{"compound": "aluminum arsenide (AlAs)", "system": "+1% (111) biaxial strain", "experiment": "unstrained AlAs (F-43m): electronic permittivity 8.16, refractive index 2.97 (at 900 nm)", "method": "PBEsol", "lowest q = 0 optical phonon frequency ν_opt (minus sign if imaginary) [cm-1]": 346.3, "mean clamped-ion dielectric constant": 9.651, "orientationally averaged refractive index in the long-wavelength limit": 3.107, "extraordinary minus ordinary refractive index": -0.021}